Calculated properties

1. hexagonal gallium(II) sulfide: PET-OMAD-S+D3(BJ) (machine-learned potential) V/N 20.2 Å3/atom; vs experimental value: volume 21.57 Å³/atom (diffraction)
2. copper gallium oxide (P3m1), at 4 GPa: PBEsol+U V/N 11.4 Å3/atom; vs experimental value: CuGaO2 (R-3m) at ambient pressure: volume 11.32 Å³/atom (diffraction)
3. AlZrHf2 (Pmm2), -0.8% isotropic strain within the (010) plane: PBEsol V/N 20.1 Å3/atom
4. NbMo2WS8 (Imm2): PBE+D3(BJ) V/N 17.6 Å3/atom
5. BiCsF4 (R-3m), at 6 GPa: CHGNet 0.3.0 (machine-learned potential) V/N 18.3 Å3/atom
6. TiHfCN (R3m): PET-OMat-S (machine-learned potential) V/N 11.1 Å3/atom
7. rock-salt hafnium nitride (Fm-3m): PBE V/N 11.8 Å3/atom; vs experimental value: volume 11.53 Å³/atom (diffraction)
8. orthorhombic perovskite BTO, under uniaxial strain of +1.5% in the [100] direction: MACE-MPA-0 (machine-learned potential) V/N 13.5 Å3/atom; vs experimental value: unstrained BaTiO3 (Amm2): volume 12.87 Å³/atom (diffraction)
9. GaNbCGe (R3m): PBE V/N 17.4 Å3/atom
10. NbZrN2 (P-6m2), +3% isotropic strain within the (0001) plane: LDA V/N 11.3 Å3/atom
11. Au3AsSe3 (R3c): PBEsol V/N 22.2 Å3/atom
12. rock-salt lanthanum antimonide, at 1 GPa: PET-OMAD-S (machine-learned potential) V/N 33.6 Å3/atom; vs experimental value: LaSb (Fm-3m) at ambient pressure: volume 34.35 Å³/atom (diffraction)
13. Fe2Co3PtNi2 (Pmmm): CHGNet 0.3.0 (machine-learned potential) V/N 11.6 Å3/atom
14. Hg6ZnS7 (I-4m2), at 2 GPa: Stillinger-Weber (force field) V/N 23.6 Å3/atom
15. CdZnS2 (Ima2), -3% biaxial strain in the (100) plane: PET-OMat-S+D3(BJ) (machine-learned potential) V/N 21.5 Å3/atom
16. La2TaNbO8 (P2), -0.5% uniaxial strain along [001]: MACE-MPA-0+D3(BJ) (machine-learned potential) V/N 13.8 Å3/atom
17. rock-salt PbSe (Fm-3m): SCAN V/N 29.1 Å3/atom; vs experimental value: volume 28.45 Å³/atom (120 K, diffraction)
18. rock-salt yttrium arsenide: PBEsol V/N 23.7 Å3/atom; vs experimental value: volume 24.21 Å³/atom (diffraction)
19. alpha-aluminium fluoride, at 8 GPa: PET-OMAD-S+D3(BJ) (machine-learned potential) V/N 9.3 Å3/atom; vs experimental value: AlF3 (R-3c) at ambient pressure: volume 10.90 Å³/atom (diffraction)
20. GeBiSbS4 (R3m): LDA V/N 22.2 Å3/atom
21. In4CdAs4S (R3m): r2SCAN V/N 28.0 Å3/atom
22. Pd4HfCaP4 (C2/m): MACE-MPA-0 (machine-learned potential) V/N 16.3 Å3/atom
23. Pd6FeMn (Fm-3m): PBEsol V/N 14.2 Å3/atom
24. GeSnO4 (Pmmm): MACE-MPA-0 (machine-learned potential) V/N 11.2 Å3/atom
25. indium(I) iodide (Cmcm): PBEsol V/N 34.7 Å3/atom; vs experimental value: volume 37.35 Å³/atom (diffraction)
26. NaAs (P4/mmm): PBEsol V/N 20.0 Å3/atom
27. ordered Sn0.3Ge0.4Si0.3 (Cm), +0.8% isotropic strain within the (100) plane: PET-MAD-S 1.6 (machine-learned potential) V/N 25.8 Å3/atom
28. Mg2RbCsBr6 (P-6m2): LDA V/N 29.7 Å3/atom
29. AlCuCoW (P4mm), under uniaxial strain of +1% in the [100] direction: EAM (force field) V/N 13.9 Å3/atom
30. Zr3TiN2 (Pm), -1.2% biaxial strain in the (010) plane: PET-MAD-S 1.6 (machine-learned potential) V/N 14.9 Å3/atom
31. Ag5FBr4 (I4/mmm), at 1.5 GPa: r2SCAN V/N 23.0 Å3/atom
32. bazirite (barium zirconium silicate), -3% isotropic strain within the (0001) plane: PBE V/N 14.2 Å3/atom